Ti$_{3}$Pt$_{2}$Al (P4/mmm)
functional: HSEsol
wavenumber of the lowest-lying optical phonon at the Brillouin zone centre (negative if imaginary): 67.93 cm⁻¹

ordered Cd$_{0.25}$Zn$_{0.75}$Se$_{0.5}$Te$_{0.5}$ (Cm)
functional: PBEsol+D3(BJ)
calculated energy gap: 0.6 eV

YCo$_{2}$BSi (I4mm)
functional: DFT-PBEsol
stiffness matrix element C33: 192.9 GPa
stiffness matrix element C44: 139.9 GPa
intraband plasma frequency ω$_{p}$ (isotropic average): 4.715 eV
Drude plasma frequency for light polarized in the basal plane: 3.793 eV
ħω_p,c: 6.157 eV
bulk resistivity × MFP, directional mean: 11.70 10⁻¹⁶ Ω m²

SrHg$_{2}$In$_{2}$ (I4/mmm)
functional: PBEsol+D3(BJ)
D(E) averaged from about 0.2 eV below to about 0.2 eV above E$_{F}$: 0.381 states/eV per atom

Ti6O (P-31m), +1% biaxial strain in the (11-20) plane
functional: PBEsol+DMFT
highest long-lived on-site d-electron moment in the paramagnetic (PM) phase: 0.135 μ_B
maximum instantaneous local moment of a d shell: 1.652 μ_B
quasiparticle mass enhancement: 1.255

monoclinic Ba2OBrI (No. 12), in the Sr2OBrI lattice
functional: r2SCAN+D4
static ε$_{r}$: 7

ScNb3 (P63/mmc)
functional: r2SCAN+SOC
atomic volume: 20 Å³ per atom

SrNiSiN (P4/nmm)
functional: SevenNet-0 (machine-learned potential)
remark: doubtful: it relaxed to a cell whose proportions differ from the given one's by over 8%
compression modulus: 97 GPa

cubic K$_{2}$LiAlH$_{6}$, (001) biaxial strain, ε = +1.6%
functional: r2SCAN+D3(BJ)-ATM
atomic volume: 12 Å³ per atom

Cs$_{2}$Mg$_{2}$Si$_{2}$O$_{7}$ (P$\bar{3}$1m)
functional: DFT-PBEsol
atomic volume: 13 Å³ per atom

TiAuZn (P4mm)
functional: DFT-r2SCAN
density: 10.74 g/cm³
mean nearest-neighbor separation: 2.744 Å
a-axis lattice constant: 2.949 Å
cell length c: 11.02 Å
average distance from the Au site to its first coordination shell: 2.953 Å

Sc2ZrPdPt2 (C2/c), -1% biaxial strain in the (001) plane
functional: DFT-PBEsol
wavenumber of the lowest-lying optical phonon at the Brillouin zone centre (negative if imaginary): -58.09 cm⁻¹

barium pernitride (I4/mmm)
functional: r2SCAN+D3(BJ)
atomic volume: 18 Å³ per atom
lab value: BaN2 (C2/c): volume = 18.37 Å³/atom (295 K, diffraction)

A15 Mo$_{3}$Sn
functional: r2SCAN-L
D(E) averaged from about 0.2 eV below to about 0.2 eV above E$_{F}$: 0.596 states/eV per atom

LiBiW$_{2}$O$_{8}$ (I$\bar{4}$)
functional: WC
atomic volume: 13 Å³ per atom

CsCl$_{2}$ (C2/m)
functional: DFT-PBEsol
atomic volume: 38 Å³ per atom

Co$_{2}$NiSi$_{6}$ (P$\bar{3}$m1)
functional: DFT-PBEsol
atomic volume: 13 Å³ per atom

PdIn (Pm$\bar{3}$m), uniaxially strained by +1.6% along [110]
functional: DFT-r2SCAN
calculated energy gap: 0.0 eV
lab value: unstrained PdIn (B2, Pm-3m): band gap = 0 eV (a metal, no gap)

AuCu$_{3}$ (I4/mmm)
functional: DFT-PBEsol
D(E) averaged from about 0.2 eV below to about 0.2 eV above E$_{F}$: 0.287 states/eV per atom
mean Fermi velocity ⟨v$_{F}$⟩: 10.23 10⁵ m/s
intraband plasma frequency ω$_{p}$ (isotropic average): 8.022 eV
Drude plasma frequency for light polarized in the basal plane: 7.777 eV
ħω_p,c: 8.491 eV
bulk resistivity × MFP, directional mean: 8.024 10⁻¹⁶ Ω m²

SnGeSi$_{4}$ (P3m1)
functional: HISS
calculated lowest direct band-gap energy E$_{dir}$: 1.156 eV

MgZrNi$_{4}$ (F$\bar{4}$3m)
functional: DFT-HSE06
Poisson's ratio ν$_{H}$ in the Hill approximation: 0.311
longitudinal acoustic velocity (polycrystalline average): 5.871 km s⁻¹
transverse wave speed c$_{T}$ in a polycrystalline solid: 3.076 km s⁻¹
θ$_{D}$ from elastic constants: 434.6 K

In$_{3}$Al$_{3}$P$_{2}$Sb$_{4}$ (P3m1), at 1.5 GPa
functional: PET-OMAD-S (machine-learned potential)
atomic volume: 28 Å³ per atom

HfRuN (P4/nmm)
functional: DFT-r2SCAN
density: 12.95 g/cm³
mean nearest-neighbor separation: 2.141 Å
a-axis lattice constant: 3.108 Å
cell length c: 7.796 Å
average distance from the Ru site to its first coordination shell: 2.105 Å

BaCuAgSnS3Se (P1)
functional: PET-MAD-S 1.6 (machine-learned potential)
remark: doubtful: the cell and its end members may not have kept one structure
formation energy referenced to the P1 phases of BaAg$_{2}$SnS$_{3}$Se and BaCu$_{2}$SnS$_{3}$Se: 4.074 meV per atom

HfTiBS (P$\bar{3}$m1)
functional: DFT-r2SCAN
calculated energy gap: 0.0 eV

LaTiSi$_{3}$ (P6$_{3}$/mmc)
functional: DFT-r2SCAN
enthalpy of formation: -0.7 eV/atom

Ca$_{2}$MgO$_{3}$ (Immm)
functional: evGW0@r2SCAN
calculated energy gap: 6.6 eV

Al5P2As2Sb (R3m)
functional: DFT-HSE06
calculated lowest direct band-gap energy E$_{dir}$: 1.459 eV

ordered ZnSiAs$_{1.5}$P$_{0.5}$ (C2)
functional: DFT-PBEsol
remark: doubtful
static ε$_{r}$: 14

Cs$_{3}$H$_{2}$F (Immm), (001) biaxial strain, ε = +1.5%
functional: DFT-PBEsol
static ε$_{r}$: 12

Ta$_{3}$Sb$_{2}$ (R$\bar{3}$m)
functional: M06-SX
calculated energy gap: 0.0 eV

PbAl2O4 (P6322)
functional: MACE-MPA-0 (machine-learned potential)
enthalpy of formation: -2.6 eV/atom